Calculated properties

When SiO2 (P3221) is measured, the volume is 12.56 Å³/atom (diffraction). r2SCAN predicts that alpha-quartz SiO2 [P3221] has an average volume per atom of 13 A^3/atom.
PBE gives alpha-VSO5 (collinear AFM, moments changing sign from one (100) plane to the next) a highest spin moment of any atom of 1.142 μB.
Stillinger-Weber (force field) gives trigonal Hg4SSeTe2 [No. 156] (remark: without LO-TO splitting) a top zone-centre optical mode of 324 cm-1.
HSE06@PBE gives trigonal BaSr2MgSi2O8 [No. 164] a calculated minimum direct band gap of 6.638 eV.
When LaMn2Si2 (I4/mmm) is measured, the ordered moment is 2.74 μB (for Mn, 4.2 K, neutron powder diffraction). PBEsol predicts that tetragonal LaMn2Si2 [No. 139] has an electronic DOS in a window of about ±0.2 eV centered on the Fermi energy of 0.597 states/eV per atom, a spin polarization near EF of -4.57 % and a highest spin moment of any atom of 1.811 μB.
PBE+D3(BJ) gives trigonal Mo3ReS4Se4 [No. 156] (-1.5% (0001) biaxial strain) an electronic DOS in a window of about ±0.4 eV centered on the Fermi energy of 0.248 states/eV per atom, a spin polarization near EF of 14.87 %, a highest spin moment of any atom of 0.312 μB, a total energy per atom referenced to zero strain of 5.853 meV per atom and a half-trace of the in-plane stress tensor (compression negative) of -3.076 GPa.
As measured, ZnGeAs2 (I-42d) has a volume of 22.40 Å³/atom (diffraction). PBE predicts that tetragonal zinc germanium arsenide [No. 115] has an average volume per atom of 24 A^3/atom.
PBEsol gives trigonal ScCu2GaO4 [No. 164] a calculated band gap of 1.0 eV.
When unstrained PbS (galena, Fm-3m) is measured, the density is 7.59 g/cm³. PBEsol predicts that galena (lead(II) sulfide) (-0.75% uniaxial deformation along [001]) has a calculated density of 7.767 g/cm3, a mean nearest-neighbour (NN) spacing of 2.930 Å, a shortest center-to-vertex distance in the S coordination polyhedron of 2.930 Å, a longest S bond length in the first coordination shell of 2.954 Å and an avg. transverse strain εT of 0.072 %.
PBEsol predicts that cubic Nb6GaAl [No. 200] has an electronic DOS in a window of about ±0.2 eV centered on the Fermi energy of 1.381 states/eV per atom.
MACE-MPA-0 (machine-learned potential) gives SnSi3O8 [P2/m] (-1.6% biaxial strain in the (001) plane) an average volume per atom of 9 A^3/atom.
PBEsol gives hexagonal cadmium sulphide [No. 194] a total energy per atom referenced to the zinc-blende (B3) structure of 127.7 meV per atom.
PET-MAD-S 1.6+D3(BJ) (machine-learned potential) predicts that a 2D sheet of CdPSe3 (biaxial in-plane strain ε = +1%) (remark: doubtful) has a lowest zone-centre optic mode frequency (negative when imaginary) of 19.14 cm-1.
Measurements on FePt (P4/mmm) find a volume of 13.70 Å³/atom (diffraction). PBEsol gives rhombohedral iron platinum [No. 166] (FM) an average volume per atom of 14 A^3/atom.
PBEsol gives trigonal GaAl3B2N6 [No. 156] a ΔHf of -1.0 eV atom⁻¹.
PET-MAD-S 1.6 (machine-learned potential) gives trigonal Ga2AsSb [No. 156] an average volume per atom of 26 A^3/atom.